Simulation summary

crystal	space group	system	theory	remark	result	experimental value
alpha-PbCsI$_3$	-	-	MACE-MPA-0+D3(BJ) (machine-learned potential)	-	volume 50.4 Å³ per atom	PbCsI3 (Pnma): volume = 44.51 Å³/atom (295 K, diffraction)
FeCd$_2$AgO$_4$	P2/m, #10	-	DFT (PBEsol)	-	lattice constant a 5.650 Å; lattice constant b 3.115 Å; lattice constant c 5.802 Å; density 7.576 g/cm³; mean distance to the nearest neighbour 2.106 Å; β of the conventional cell 103.7 °	-
ZnYPO	R$\bar{3}$m, #166	-0.8% (10$\bar{1}$0) biaxial strain	DFT (PBEsol)	-	lattice constant a 3.857 Å; lattice constant c 29.75 Å; density 5.269 g/cm³; mean distance to the nearest neighbour 2.287 Å; shortest distance from Y to its first shell of neighbours 2.228 Å; longest distance from Y to its first shell of neighbours 2.293 Å	unstrained ZnYPO (R-3m): a = 3.883 Å
Ga2AlBN4	Pm	-3% biaxial strain in the (001) plane, other dimensions held	DFT (PBE)	doubtful	hole mass (harmonic mean over directions) 0.610 m_e	-
InAgBr$_4$	P3m1, #156	-	optB88-vdW	-	density of states within about 0.2 eV of the Fermi level 0.923 states/eV per atom	-
rhombohedral Sb	-	ε_[1$\bar{1}$00] = -2.25%, uniaxial	WC	doubtful	density of states within about 0.2 eV of the Fermi level 0.090 states/eV per atom	-
InTh$_2$	I4/mcm, #140	-	r2SCAN meta-GGA	-	lattice constant a 7.848 Å; lattice constant c 6.002 Å; density 10.40 g/cm³; mean distance to the nearest neighbour 3.224 Å	a = 7.787, c = 6.113 Å
Ge$_8$SSe$_5$Te$_2$	Pm, #6	-	rev-vdW-DF2	-	lattice constant a 4.463 Å; lattice constant b 3.943 Å; lattice constant c 22.18 Å; density 5.375 g/cm³; mean distance to the nearest neighbour 2.585 Å; β of the conventional cell 90.01 °	-
Ta2CrN3	P-62m	at 3 GPa	DFT (PBEsol)	-	magnetic moment 0.25 μB per atom	-
ordered In$_{0.75}$Ga$_{0.25}$Sb	Cm, #8	-	PET-OMat-S (machine-learned potential)	-	elastic Debye temperature 186.4 K	-
Cu$_2$In	P$\bar{3}$m1, #164	-	LAK	-	density of states within about 0.2 eV of the Fermi level 0.292 states/eV per atom	-
Zr7C3N4	C2/m	-	DFT (PBEsol)	doubtful: it includes the strain energy of another functional's geometry	formation energy -1.71 eV per atom	-
Al$_2$Ba$_3$Si$_2$	Immm, #71	+2% (010) biaxial strain	DFT (PBEsol)	-	lattice constant a 4.345 Å; lattice constant b 4.944 Å; lattice constant c 20.24 Å; density 3.988 g/cm³; mean distance to the nearest neighbour 2.957 Å; shortest distance from Si to its first shell of neighbours 2.560 Å	Al2Ba3Si2 (Immm): a = 4.204, b = 5.081, c = 19.57 Å (diffraction, on the paper's own axes)
GdLiOS	P4/nmm, #129	-1% (001) biaxial strain	DFT (PBE)	-	strain normal to the (001) plane 0.709 %	-
InSc$_2$N$_3$	P$\bar{3}$m1, #164	-	DFT (PBE)	-	static dielectric constant 50.0	-
antiperovskite RhFe$_3$N	Pm$\bar{3}$m, #221	(001) biaxial strain, ε$_∥$ = +1%, ε$_⊥$ = 0	DFT (PBE)	-	computed band gap 0.00 eV	-
Ti4GeSi7	C2	-2.4% uniaxial strain along [010]	DFT (PBEsol)	-	lattice constant a 4.799 Å; lattice constant b 8.029 Å; lattice constant c 8.544 Å; density 4.647 g/cm³; mean distance to the nearest neighbour 2.524 Å; shortest distance from Si to its first shell of neighbours 2.494 Å	-
Ba2CaSn3O9	Amm2	-	LAK	-	electron effective mass 0.21 electron masses	-
ordered In$_{0.5}$Ga$_{0.5}$Se	-	2D sheet, biaxially strained in plane by +4.8%	rSCAN	-	ionization energy 6.01 eV	-
TaTiC$_2$	R$\bar{3}$m, #166	-	r2SCAN meta-GGA	-	density 9.824 g/cm³; mean distance to the nearest neighbour 2.198 Å; lattice constant a 3.118 Å; lattice constant c 15.23 Å; mean distance from the Ti site to its 6 nearest neighbours 2.193 Å	-
Ti$_4$C$_3$N	Pm$\bar{3}$m, #221	-	DFT (PBEsol)	without LO-TO splitting	highest zone-center phonon 605 cm⁻¹	-
In$_6$IrSi$_2$O$_8$	Fm$\bar{3}$m, #225	-1.2% (001) biaxial strain	SevenNet-0 (machine-learned potential)	-	energy relative to the unstrained cell 1.396 meV/atom; mean in-plane stress, positive in tension -1.163 GPa	-
cubic perovskite cesium cadmium fluoride	Pm-3m, cubic	-	SCAN	-	computed smallest direct gap 5.210 eV	-
B2 ZnY	Pm$\bar{3}$m, #221	-	SevenNet-0 (machine-learned potential)	-	volume 23.0 Å³ per atom	volume = 22.90 Å³/atom (diffraction)